First-principles data

[phonons at Γ and the response to a field (r2SCAN+rVV10)] LaCsTe2 (No. 166): static dielectric constant used in AMSET = 11.4, effective polar phonon energy = 18 meV
[HSE] GaIn2Cu3Se6 (No. 5): theoretical smallest valence-to-conduction band separation at the same k-point = 0.95 eV, theoretical band gap with SOC = 0.87 eV
[r²SCAN] Sc2Hf3N4 (C2/m): total magnetic moment per atom = 0.00 μB per atom
[HSE] InSe3 (No. 13): theoretical smallest valence-to-conduction band separation at the same k-point = 2.05 eV, density = 4.09 g cm⁻³, energy above the convex hull of competing phases = 71 meV/atom
[HSE] Cu2AgCsCl4 (No. 23): theoretical bandgap energy = 3.54 eV
[r²SCAN] Sc5S7 (No. 12): modulus of rigidity (G) = 47 GPa, tensile modulus = 121 GPa
[HSE06+D3] ZnSe (No. 180): theoretical smallest valence-to-conduction band separation at the same k-point = 1.93 eV, density = 6.01 g cm⁻³, energy above the convex hull of competing phases = 138 meV/atom [expt.: ZnSe (F-43m): band gap = 2.8 eV (0 K); ZnSe (zincblende, F-43m): density = 5.27 g/cm³]
[r²SCAN] RbGeB3O7 (No. 33): theoretical bandgap energy = 5.49 eV
[r²SCAN] Nb5Ge3C (P63/mcm): density = 8.36 g cm⁻³, energy above the convex hull of competing phases = -10 meV/atom, cohesive energy = 6.32 eV atom⁻¹, density of states at the Fermi level = 0.38 per eV per atom
[Boltzmann equation in the hybrid HSE06] Zn2CdTe3 (No. 9), temperature: 300: mean phonon thermal conductivity at 300 K from Boltzmann transport with the HSE06 hybrid functional = 6.44 W m-1 K-1, lattice thermal conductivity along the least conductive direction at 300 K (BTE, HSE06) = 6.07 W m-1 K-1, max-to-min anisotropy ratio of the phonon thermal conductivity at 300 K from HSE06 BTE calculations = 1.13, average fractional linewidth Γ/ω at T = 300 K from the HSE06 phonon BTE = 1.12 %, proportion of lattice thermal conductivity due to interband phonon tunnelling at 300 K (Boltzmann transport, HSE06) = 1.76 %
[Ziman's formula (on r2SCAN's electron-phonon coupling, with PBEsol's spin-orbit correction)] HfTiSb (I4/mmm), spin-orbit: if heavy: d ln ρe-ph/dT at T = 300 K (r2SCAN, SOC-corrected where applicable) = 0.366 % per K
[r2SCAN+rVV10] LiSiBO4 (No. 82): atomic volume = 9.3 Å^3/atom [expt.: volume = 9.29 Å³/atom (diffraction)]